Formula, Symmetry, Case, Theory, Result, lab value
tetragonal Ru₃Co₃Ni, "I4mm, No. 107", -1.5% isotropic strain within the (001) plane, PBEsol, a-axis lattice constant 2.539 Å; lattice parameter c 24.98 Å; ρ_calc 11.11 g cm⁻³; average nearest-neighbor distance 2.488 Å; shortest Ru–neighbor distance in the first coordination shell 2.521 Å; longest Ru bond length in the first coordination shell 2.658 Å, -
tetragonal HfAu₅Zn₄, "P4/mmm, No. 123", +2% isotropic strain within the (001) plane, r2SCAN, a-axis lattice constant 3.207 Å; lattice parameter c 16.01 Å; ρ_calc 14.36 g cm⁻³; average nearest-neighbor distance 2.760 Å; shortest Zn–neighbor distance in the first coordination shell 2.737 Å; longest Zn bond length in the first coordination shell 2.762 Å, -
Mo₂GaC MAX phase, -, [0001] axis strained uniaxially by -0.8%, r2SCAN, a-axis lattice constant 3.074 Å; lattice parameter c 12.97 Å; ρ_calc 8.561 g cm⁻³; average nearest-neighbor distance 2.273 Å; shortest Ga–neighbor distance in the first coordination shell 2.742 Å; longest Ga bond length in the first coordination shell 3.074 Å, "unstrained Mo2GaC (P63/mmc): a = 3.01, c = 13.18 Å (powder), density = 8.79 g/cm³ (theoretical density from lattice parameters)"
ScPt6Ag, P4/mmm, -, r2SCAN, a-axis lattice constant 3.965 Å; lattice parameter c 7.995 Å; ρ_calc 17.48 g cm⁻³; average nearest-neighbor distance 2.801 Å; shortest Sc–neighbor distance in the first coordination shell 2.800 Å; longest Sc bond length in the first coordination shell 2.804 Å, -